Calculated properties

With rVV10, we obtain for ZrSe₂ (R-3m) (remark: doubtful: the gap is so narrow that the bands may be inverted) a hole conductivity effective mass (directional harmonic mean) of 0.254 m0.

With r2SCAN+D3(BJ), we obtain for Ga₂Te₄S (C2/m) a hole conductivity effective mass (directional harmonic mean) of 0.276 m0, a G_Hill of 15.04 GPa, a polycrystalline Young's modulus (Hill) of 36.79 GPa and a ν_H of 0.223.

With PBEsol+D3(BJ), we obtain for ordered Hg₀.₂Zn₀.₈S₀.₈Se₀.₂ (Imm2) a hole conductivity effective mass (directional harmonic mean) of 0.314 m0.

With r2SCAN+D4, we obtain for La₃LuO₆ (Cm) (remark: doubtful) a hole conductivity effective mass (directional harmonic mean) of 2.736 m0.

With DFT (r2SCAN), we obtain for SrNa₂SeS (C2/m) a hole conductivity effective mass (directional harmonic mean) of 0.828 m0 and a mixing energy relative to SrNa₂S₂ and SrNa₂Se₂ in the P-3m1 structure of 6.619 meV/atom.

Calculations on MgBeGe₂P₃Sb (P1) with hybrid DFT (HSE06) yield a hole conductivity effective mass (directional harmonic mean) of 0.271 m0 and a mixing energy relative to Be₂Ge₂P₃Sb and Mg₂Ge₂P₃Sb in the C2 structure of 41.73 meV/atom.

With AK13, we obtain for Ca₂MgAsBi (Cmc2₁) a hole conductivity effective mass (directional harmonic mean) of 0.536 m0.

With DFT (PBEsol), we obtain for KIrS₂ (R-3m) a hole conductivity effective mass (directional harmonic mean) of 0.846 m0, a G_Hill of 43.49 GPa, a polycrystalline Young's modulus (Hill) of 109.7 GPa, an elastic tensor component C11 of 187.9 GPa and an elastic tensor component C12 of 55.35 GPa.

Calculations on InCrO₃ (R-3) with r2SCAN+rVV10 yield a hole conductivity effective mass (directional harmonic mean) of 2.250 m0 and a largest local magnetic moment (spin contribution) of 2.593 μB. Experimentally, InCrO3 (Pnma) has an ordered moment of 2.5 μB (for Cr, at 1.5 K, by neutron diffraction, on a polycrystal).

Calculations on Pb₂TiSnO₆ (I4mm) with DFT (LDA) yield a hole conductivity effective mass (directional harmonic mean) of 0.575 m0.

With rVV10, we obtain for Mo₃SeS₃Te₂ (Cm) a hole conductivity effective mass (directional harmonic mean) of 0.953 m0, a G_Hill of 32.35 GPa, a polycrystalline Young's modulus (Hill) of 80.15 GPa, a highest Γ-point phonon frequency of the simulation cell of 398.4 cm⁻¹, a mixing energy relative to Mo₃S₄Te₂ and Mo₃Se₄Te₂ in the Cm structure of 8.450 meV/atom and a ν_H of 0.239.

With mTASK, we obtain for a sheet of Al3B5N5P3 (Cm) (1 layer) a hole conductivity effective mass (directional harmonic mean) of 0.281 m0.

With DFT (PBEsol), we obtain for Ga₂Ti₂O₇ (P2₁/c) a hole conductivity effective mass (directional harmonic mean) of 1.552 m0, a G_Hill of 23.65 GPa, a polycrystalline Young's modulus (Hill) of 64.42 GPa, a ν_H of 0.362 and an aggregate compressional wave velocity V_P of 5.094 km s⁻¹.

Calculations on ordered LaCsSe₀.₂₅S₀.₇₅Te (R3m) with DFT (PBEsol) yield a hole conductivity effective mass (directional harmonic mean) of 0.575 m0, a G_Hill of 17.28 GPa, a polycrystalline Young's modulus (Hill) of 43.92 GPa, an elastic tensor component C11 of 56.83 GPa, an elastic tensor component C12 of 18.49 GPa and an elastic tensor component C13 of 20.59 GPa.

With DFT (r2SCAN), we obtain for Li6TaBiO8 (Fmm2) (remark: doubtful) a hole conductivity effective mass (directional harmonic mean) of 2.642 m0.

Calculations on Li₂HgSiSe₄ (I-42m) with EV93 yield a hole conductivity effective mass (directional harmonic mean) of 1.502 m0.